## TiCoIrAl (P4_222), on the lattice of TiCoNiAl
HSE06 results
calculated electronic band gap: 0.00 eV

## Sn2Mg2SeTe3 (P3m1)
MVS results
calculated electronic band gap: 0.33 eV

## SnGeBi4Se8, freestanding sheet, +1% biaxial strain in its plane
r2SCAN+D3(BJ) results
remark: doubtful: the gap is so narrow that the bands may be crossed or inverted
calculated electronic band gap: 0.03 eV

## C4H5N3O2 (P1), at 3 GPa
RS-DDH results
calculated direct band gap: 4.236 eV

## Cs2TeAt6 (I4/mmm)
OFR2 results
remark: doubtful: it includes the strain energy of another functional's geometry
formation enthalpy: -0.96 eV per atom

## VCo4Ga3 (I4/mmm)
r2SCAN+rVV10 results
total magnetic moment per atom: 0.31 μ_B/atom

## Sm2NiZnO6 (C2/m)
r2SCAN results
DOS near EF (about ±0.2 eV): 0.933 states/eV per atom
spin polarisation of the electronic states near the Fermi level: 100 %
highest spin magnetic moment among all atomic sites: 4.890 μ_B

## C7H13Cl2N (P2_12_12_1), at 0.5 GPa
r2SCAN+D3(BJ) results
distance from N to its farthest first-shell neighbor: 1.060 Å
volume change: -3.640 %

## Ba4AgAu2Bi (R3m), R3m order with 50% unlike pairs
r2SCAN+SOC results
remark: doubtful: it includes the strain energy of another functional's geometry
total-energy difference E − E(ordered R-3m): -3.567 meV atom⁻¹

## Ti2NbTe4 (C2/m)
PBEsol results
lattice parameter a: 14.27 Å
b-axis lattice constant: 3.659 Å
unit-cell parameter c: 6.968 Å
density: 7.217 g/cc
average nearest-neighbor distance ⟨dNN⟩: 2.738 Å
β angle of the conventional unit cell: 117.9 °

## K4CdAsP (R3m), on the lattice of K4ZnAsP
r2SCAN results
average nearest-neighbor distance ⟨dNN⟩: 2.894 Å
⟨dNN⟩ (Cd site, 2-fold coordination): 2.415 Å

## InAl2P3 (Imm2), on the lattice of InAl2As3
HSE06@PBE results
calculated direct band gap: 2.138 eV

## GaB2Sb3 (Imm2)
PBEsol results
formation enthalpy: 0.30 eV per atom

## MgHg4Zn3Te8 (P3m1)
PET-MAD-S 1.6 (machine-learned potential) results
isotropic shear modulus μ (Hill approximation): 14.45 GPa
Hill-averaged Young's modulus: 38.82 GPa
elastic modulus C11: 60.85 GPa
elastic modulus C12: 32.83 GPa
elastic modulus C13: 26.54 GPa
elastic modulus C33: 77.97 GPa

## CrBiO3 (Pm-3m)
TASK results
remark: not the ground state
calculated electronic band gap: 0.00 eV
expt.: CrBiO3 (C2/c): band gap 2.7 eV (approximate value)

## Ag12NiIn3 (P4/mmm)
SevenNet-l3i5 (machine-learned potential) results
formation enthalpy: 0.02 eV per atom

## EuAg4Sn (F-43m)
HSE06 results
total magnetic moment per atom: 1.17 μ_B/atom

## Sn4S2Se5Te (P3m1)
LDA results
formation enthalpy: -0.33 eV per atom

## cubic ZrCuF6
LAK results
spin polarisation of the electronic states near the Fermi level: -100 %
highest spin magnetic moment among all atomic sites: 0.830 μ_B

## Mg3Y3CuSi2 (P-62m)
HSE06 results
DOS near EF (about ±0.2 eV): 0.156 states/eV per atom

## ScGaO3 (Pmn2_1)
MACE-MPA-0+D3(BJ) (machine-learned potential) results
remark: without LO-TO splitting
highest optical phonon frequency at Γ: 745 cm-1

## Ag7Al3 (C2/m)
EAM (force field) results
lowest optical-branch frequency at the BZ center (negative for an imaginary mode): 56.23 cm-1

## CdPt5Pd2 (I4/mmm), +1.8% shear strain between [001] and [100]
r2SCAN results
average nearest-neighbor distance ⟨dNN⟩: 2.751 Å
smallest first-neighbour distance of palladium: 2.729 Å
distance from Pd to its farthest first-shell neighbor: 2.841 Å

## HgCd3S2Se2 (R3m)
PBEsol results
remark: doubtful: the gap is so narrow that the bands may be crossed or inverted
calculated direct band gap: 0.034 eV

## LaCu2AsP (Fmm2)
PET-OMat-S (machine-learned potential) results
total-energy difference E − E(ordered Cmcm): -4.114 meV atom⁻¹

## Ni2Fe (P2/m)
PBEsol results
DOS near EF (about ±0.2 eV): 0.925 states/eV per atom
spin polarisation of the electronic states near the Fermi level: -63.18 %
highest spin magnetic moment among all atomic sites: 2.595 μ_B

## D024 HfPd3 (P6_3/mmc)
optPBE-vdW results
average volume per atom: 16.2 Å^3/atom
expt.: volume 15.57 Å³/atom (diffraction)

## RhPdAs (P-62m)
r2SCAN-L results
DOS near EF (about ±0.2 eV): 0.286 states/eV per atom

## Mg4ZnCdSe6 (C2)
PBEsol results
average volume per atom: 20.3 Å^3/atom

## Ca6Y2O (Fm-3m)
PBEsol results
lowest optical-branch frequency at the BZ center (negative for an imaginary mode): 49.12 cm-1

## Co2Ni2Cu3 (Imm2), at 8 GPa
PBEsol results
total magnetic moment per atom: 0.59 μ_B/atom

## WNi5Al4 (P4/mmm), -1.5% biaxial strain in the (001) plane
r2SCAN results
remark: doubtful
E_strained − E_unstrained: 3.843 meV atom⁻¹